Computed values

Sr2PtZn3 (space group Cm); r2SCAN meta-GGA; volume per atom 23.6 A^3/atom
Y16Hf4N20Br (space group P-4), no spin; r2SCAN meta-GGA; volume per atom 14.8 A^3/atom
Al2Ge2O7 (space group C2/c); GGA-PBEsol; volume per atom 11.6 A^3/atom; vs lab value: volume = 11.39 Å³/atom (diffraction)
Ba16Al31BO64 (space group P1); r2SCAN meta-GGA; volume per atom 14.7 A^3/atom
barium copper sulfide fluoride (space group P4/nmm); r2SCAN meta-GGA; volume per atom 19.0 A^3/atom
MgIn2S4 (space group Fd-3m); r2SCAN meta-GGA; volume per atom 22.5 A^3/atom; vs lab value: volume = 21.80 Å³/atom (diffraction)
Ruddlesden-Popper distrontium titanate; r2SCAN+U+rVV10; volume per atom 13.5 A^3/atom; vs lab value: volume = 13.58 Å³/atom (diffraction)
Hf6Rh7Al16 (space group Fm-3m); GGA-PBEsol; volume per atom 15.6 A^3/atom
CaAg4Al2 (space group I4/mmm); r2SCAN meta-GGA; volume per atom 18.5 A^3/atom
CuZn2AlTe4 (space group I-42m); HSEsol; volume per atom 27.4 A^3/atom
Ba3Lu2O6 (space group Cmce); r2SCAN meta-GGA; volume per atom 18.0 A^3/atom
Ag2CdSiSe2S2 (space group Pc); HSE06 hybrid DFT; volume per atom 24.2 A^3/atom
Ag2Zn(CO3)2 (space group R-3); r2SCAN+rVV10; volume per atom 10.9 A^3/atom
Hg2SeS (space group P-4m2); r2SCAN meta-GGA; volume per atom 27.7 A^3/atom
Sc3Te2S2 (space group C2/m); r2SCAN meta-GGA; volume per atom 23.8 A^3/atom
YCd3 (space group Cmcm); r2SCAN+rVV10; volume per atom 22.9 A^3/atom; vs lab value: volume = 23.13 Å³/atom (diffraction)
Sr16Ge15NbO48 (space group Fm-3m); r2SCANh; volume per atom 11.1 A^3/atom
Ta2Ni5 (space group Ibam); r2SCAN meta-GGA; volume per atom 12.4 A^3/atom
CoNi12Ge3 (space group P4/mmm); DFT-LDA; volume per atom 10.5 A^3/atom
hessite (disilver telluride); r2SCAN+rVV10; volume per atom 22.5 A^3/atom; vs lab value: volume = 22.61 Å³/atom (diffraction)
NaSbSe2 (space group I4_1/amd), NSP calculation; r2SCAN meta-GGA; volume per atom 25.0 A^3/atom
CrVMoO7 (space group P-1); r2SCANh; volume per atom 13.8 A^3/atom; vs lab value: volume = 13.91 Å³/atom (153 K, diffraction)
chalcopyrite CGSe; r2SCAN meta-GGA; volume per atom 21.8 A^3/atom; vs lab value: volume = 21.76 Å³/atom (293 K, diffraction)
olivine LiInGeO4; r2SCAN meta-GGA; volume per atom 11.7 A^3/atom
YAg4Ga3(SO4)8 (space group C2/m); r2SCANh; volume per atom 12.9 A^3/atom
Ca2Cu2Zn15 (space group R-3m); GGA-PBEsol; volume per atom 15.2 A^3/atom
Y3BiTe2 (space group Immm); r2SCAN+rVV10; volume per atom 29.7 A^3/atom
Cu2CdSiS4 (space group I-42m); HSE06 hybrid DFT; volume per atom 19.4 A^3/atom; vs lab value: Cu2CdSiS4 (Pmn21): volume = 19.24 Å³/atom (diffraction)
tetradymite (Bi2Te2S); r2SCAN+D4; volume per atom 32.3 A^3/atom; vs lab value: volume = 32.29 Å³/atom (diffraction)
HfTi2N3 (space group Immm); r2SCAN meta-GGA; volume per atom 10.3 A^3/atom
Ho(TeO3)Cl (space group Pnma); r2SCAN+rVV10; volume per atom 18.8 A^3/atom; vs lab value: volume = 19.18 Å³/atom (diffraction)
Mg3NiO4 (space group Pm-3m); r2SCAN+U+rVV10; volume per atom 9.2 A^3/atom